Computed values

YRhSn₂ (Cmcm, orthorhombic), Va_Y⁰ center, μ_Y at the Y-rich limit by r²SCAN => formation energy 2.42 eV
Ag₂HfTe₃ (C2/m, monoclinic) by r2SCAN+rVV10 => formation energy -0.51 eV per atom
CuGaSeS (I2₁2₁2₁, orthorhombic) by an optimally tuned hybrid (PBE-based) => tuned share of exact exchange at short range 25.5 %, spread of the Wannier function that it's tuned on 3.83 Å²
AlSi28C3 (I-43m) by r²SCAN => net magnetic moment 0.00 μB per atom
Hg₈Cd₇MoTe₈S₈ (P1, triclinic) by r2SCAN+rVV10 => largest atomic moment 1.01 μB, magnetisation 0.02 T
W₂NiB₂ (Immm, orthorhombic) by r2SCAN, for its lowest face => surface energy 3.16 J/m², work function 5.01 eV
Bi2S3 (Pnma), interstitial H by the study of a defect (r2SCAN+rVV10, against HSE06's band edges) => defect's formation energy in mid-gap, under the growth that favours it 0.52 eV
Bi2ZnO6 (P42/mnm) by r²SCAN => net magnetic moment 0.00 μB per atom
Dy₂FeN₃ (Immm, orthorhombic), Pᵢ center by r²SCAN (remark: 4f moments left out) => volume that one added P atom takes up 21.1 Å³, change of the cell's net moment with one P atom added 0.00 μB
Ca₄Ti₄O₁₁(-112) surface (P1, triclinic) by r²SCAN => surface energy 1.15 J/m²
Zn₂SiS₄(103) surface (I-4, tetragonal) by r2SCAN+rVV10 (remark: may be polar) => surface energy 0.84 J/m²
KCdAs (P4/nmm, tetragonal), temperature: 300 by r2SCAN+rVV10 => lattice thermal conductivity along c at 300 K by the Boltzmann equation in r2SCAN 1.31 W/(m K)
Sc₃SbTe₃ (P2₁/m, monoclinic) by r2SCAN+rVV10 => volume 28.6 Å³ per atom
Zr3Pt3Sb4 (I-43d), compare: mixture by BEEF-vdW => formation energy in BEEF-vdW -0.727 eV per atom, spread of the formation energy over BEEF-vdW's ensemble 0.215 eV per atom, spread of the energy above the mixture of its competing phases 74 meV per atom, share of the ensemble in which it lies below the mixture of its competing phases 27 %
CoNi₇Si₈ (P-1, triclinic), single phosphorus impurity atom by PBEsol => heat of solution of P on Si's site -0.47 eV, heat of solution of P on Si's site at saturation 0.06 eV, change of volume by one atom of P on Si's site -0.6 Å³
Y₆Pd₂C (C2/m, monoclinic) by HSE06 => density 5.62 g/cm³, energy above competing phases 30 meV/atom
Ca2VPt7P3 (I-4m2) by r²SCAN => formation energy -0.94 eV per atom
ScZn₂Ge(113) surface (P4/mmm, tetragonal) by r2SCAN+rVV10 => work function 3.77 eV
MgAlAsTe (R3m, rhombohedral) by HSE06 => theoretical band gap 1.77 eV
KLiTe (P4/nmm, tetragonal) by r2SCAN+rVV10 => shear modulus 13 GPa, Young's modulus 33 GPa
PbCd2O4 (Pbam), (010) surface by r²SCAN => surface energy 0.93 J/m²
Ag₂ZnGeTe₃S(11-1) surface (Cm, monoclinic) by r2SCAN+rVV10 => semilocal electron affinity 4.87 eV, semilocal ionisation energy 5.00 eV
Ta2NbAlB8 (P6/mmm) by r²SCAN => bulk modulus 261 GPa
Ruddlesden-Popper Ba₂ZrO₄ by r2SCAN+rVV10 => volume 16.8 Å³ per atom [experiment: volume 17.16 Å³/atom (diffraction)]
LiAg₅Cd₄(001) surface (P-1, triclinic) by the study of adsorption in HSE06+D4 (starting from r2SCAN's structures) => adsorption energy of CO by HSE06+D4 -0.28 eV
Hf(CN₂)₂(001) surface (Pbcn, orthorhombic) by r²SCAN => ionization potential 6.31 eV
Ga₄As₃Se (I-42m, tetragonal) by r2SCAN+rVV10, for its lowest face => surface energy 0.40 J/m², ionisation energy of the face 5.05 eV
Sc5Pd2Ga5 (Immm) by r²SCAN => shear modulus 45 GPa, Young's modulus 117 GPa
V₄Ge₂C(100) surface (Pmma, orthorhombic) by RPBE => adsorption energy of H by RPBE -0.35 eV
Ag2Al2TeS3 (C2), (101) surface by r²SCAN (remark: on (101), nearest to Al and S) => barrier to splitting adsorbed H2 in r2SCAN 0.54 eV, barrier to splitting gaseous H2 in r2SCAN 0.455 eV, transition-state energy for splitting H2 in r2SCAN 0.45 eV
MnCo3Ge2 (P-3m1) by r²SCAN => mean surface energy of the equilibrium shape 1.64 J/m², share of the equilibrium shape on its main form of face 39 %, flatness of the equilibrium shape 1.14, elongation of the equilibrium shape 1, sphericity of the equilibrium shape 0.93, formation energy of a 5 nm particle -0.032 eV per atom
spinel CoCr₂O₄(100) surface (Fd-3m, cubic) by the study of adsorption in HSE06 (starting from r2SCAN's structures) => adsorption energy of H2O by HSE06 -1.62 eV